PET-MAD-S 1.6 (machine-learned potential) predicts that TaSiC₂ [P3m1] has a bulk modulus B of 208 GPa. PET-OMAD-S (machine-learned potential) gives MoPdGe [P6̄2m] a bulk modulus B of 208 GPa. PET-OMat-S (machine-learned potential) gives ordered Hf₀.₅Zr₀.₅Zn₃ [I4mm] a bulk modulus B of 93 GPa. SevenNet-0 (machine-learned potential) predicts that Zr₂TaC [P6₃/mmc] has a bulk modulus B of 152 GPa. DFT-PBEsol predicts that In₂AlSb₃ [I4̄m2] has a bulk modulus B of 46 GPa. DFT-PBEsol gives ordered Cd₀.₂Hg₀.₈S [I4̄m2] a bulk modulus B of 60 GPa. PET-OMat-S+D3(BJ) (machine-learned potential) predicts that ordered AlSe₀.₅S₀.₅ [P6̄m2] has a bulk modulus B of 32 GPa. MACE-MPA-0 (machine-learned potential) predicts that MoCd₆ [Fm3̄m] has a bulk modulus B of 77 GPa. Experimentally, ZrO2 (P21/c) has a bulk modulus of 210 GPa (ZrO2 type, 7-coordinated). DFT-PBEsol gives m-ZrO₂ a bulk modulus B of 182 GPa. PET-MAD-S 1.6 (machine-learned potential) predicts that Ru₂PS₂Br [P2₁] has a bulk modulus B of 146 GPa. PBE+D3(BJ) predicts that CdI2-type HfSe₂ has a bulk modulus B of 37 GPa. EAM (force field) predicts that Pt₂AuAg [Pmm2] has a bulk modulus B of 205 GPa. PET-OMAD-S (machine-learned potential) predicts that Cd₂PI [P3m1] has a bulk modulus B of 31 GPa. PET-OMat-S (machine-learned potential) predicts that PtNi3SiGe3 [Pm] has a bulk modulus B of 140 GPa. PET-MAD-S 1.6 (machine-learned potential) predicts that Cd₃ZnS₃Se [Pm] has a bulk modulus B of 61 GPa. In experiments on Pd (Fm-3m), the bulk modulus is 180.8 GPa (300 K). PET-MAD-S 1.6 (machine-learned potential) gives hcp Pd [P63/mmc] a bulk modulus B of 169 GPa. DFT-PBEsol gives Zn₂Cd₃S₄Te [I4̄m2] a bulk modulus B of 62 GPa. DFT-PBEsol gives Hf₄CN₃ [Pm3̄m] (pressure: 7.5 GPa) a bulk modulus B of 308 GPa. DFT (LDA) predicts that ordered In₀.₅Al₀.₅N [P3m1] has a bulk modulus B of 172 GPa. GFN1-xTB (tight binding) gives GaB3P4 [Cm] a bulk modulus B of 123 GPa. As measured, SnSe (alpha-SnSe, GeS type, orthorhombic Pnma) has a bulk modulus of 31.1 GPa (synchrotron powder XRD in DAC). DFT (LDA) predicts that rock-salt SnSe [Fm-3m] has a bulk modulus B of 60 GPa. SevenNet-0+D3(BJ) (machine-learned potential) gives Li4SrTe2Br2 [P4/mmm] a bulk modulus B of 20 GPa. SevenNet-0 (machine-learned potential) predicts that GaBP₂ [R3m] has a bulk modulus B of 101 GPa. rVV10 gives PbZnTe₂ [P6₃mc] a bulk modulus B of 32 GPa.